Calculated properties

## CaRhIrP2 (P3221)
r2SCAN results
linear pressure coefficient of Eg: 6.7 meV/GPa
computed volume deformation potential of the band gap aV: -0.96 eV
computed direct band gap deformation potential ∂Eg,dir/∂ln V: -1.29 eV
B: 142 GPa

## Sc2MgGa9 (P4/mmm)
r2SCAN results
imaginary part of the interband dielectric function at 0.5 eV: 108
imaginary part of the interband dielectric function at 0.75 eV: 58
imaginary part of the interband dielectric function at 1 eV: 49
imaginary part of the interband dielectric function at 1.25 eV: 52
imaginary part of the interband dielectric function at 1.5 eV: 49
imaginary part of the interband dielectric function at 2 eV: 35

## MgAg8Ga2 (C2/m)
r2SCAN results
cell volume per atom: 17.1 Å^3/atom

## CsCdPdBr6 (C2)
r2SCAN+rVV10 results
me*[010]: 3.0 m₀
me* (2° from [101]): 3.8 m₀
me* (10° from [10−1]): 20 m₀

## Ba3BP3O12 (Ibca)
HSE06 results
computed bandgap: 6.88 eV

## RhAu2In2Bi2 (C2/m)
r2SCAN results
elastic modulus c44: 28.6 GPa
elastic modulus c55: 36.7 GPa
elastic modulus c66: 24.3 GPa
elastic modulus c15: -16.7 GPa
elastic modulus c25: 6.8 GPa
elastic modulus c35: 11.0 GPa

## Fe2AlB2 (P4/mbm)
r2SCAN results
magnetic moment per atom: 0.60 μB/atom
experiment: FeAl0.5B (alloy, Cmmm): saturation moment per atom 0.476 μB (2 K, SQUID saturation magnetization)

## Mg2In2Bi (P-1)
r2SCAN+rVV10 results
plasma frequency ωp: 7.08 eV
root-mean-square Fermi velocity: 11.1 ×10⁵ m/s
λ × ρ0: 11.2 ×10⁻¹⁶ Ω m²
lowest Drude plasma frequency: 6.61 eV
maximum plasma frequency: 7.77 eV
resistivity scaling figure of merit ρλ for the best axis: 9.31 ×10⁻¹⁶ Ω m²

## silver chromium disulfide (AgCrS2) (R-3m)
r2SCAN results
silver 4d occupation number per atom: 9.8
occupied Ag 4d band center relative to the valence band maximum: -3.77 eV
chromium 3d occupation number per atom: 4.7
occupied Cr 3d band center relative to the valence band maximum: -2.16 eV
sulfur 3p occupation number per atom: 4.7
occupied S 3p band center relative to the valence band maximum: -3.12 eV

## ScAgZnSn (Pmmm)
r2SCAN results
closest Ag–Zn contact distance: 2.96 Å
closest Sc–Sn contact distance: 2.96 Å

## Sr2HfVO6 (C2/m)
r2SCAN+U results
closest V–O contact distance: 1.87 Å
closest Hf–O contact distance: 2.06 Å
closest Sr–O contact distance: 2.61 Å

## TiNb11 (Cmmm)
r2SCAN results
real part of the dielectric function at 633 nm: -3.3
imaginary part of the relative permittivity at 633 nm: 16

## LaNiZnSn2 (P4/nmm)
r2SCAN results
plasma frequency ωp: 4.07 eV
root-mean-square Fermi velocity: 6.18 ×10⁵ m/s
λ × ρ0: 19.7 ×10⁻¹⁶ Ω m²
lowest Drude plasma frequency: 2.62 eV
maximum plasma frequency: 4.62 eV
resistivity scaling figure of merit ρλ for the best axis: 15.7 ×10⁻¹⁶ Ω m²

## MgPd3Au12 (P4/mmm)
r2SCAN results
DOS at EF: 0.32 per eV per atom

## Ta2Se3S6 (P-1)
r2SCAN+rVV10 results
CBM effective mass: 1.50 m₀

## La5Ru3 (P-1)
r2SCAN results
La 5d projected DOS at the Fermi level (states/eV per La atom): 0.70
La 4f projected DOS at the Fermi level (states/eV per La atom): 0.061
Ru 4d projected DOS at the Fermi level (states/eV per Ru atom): 0.37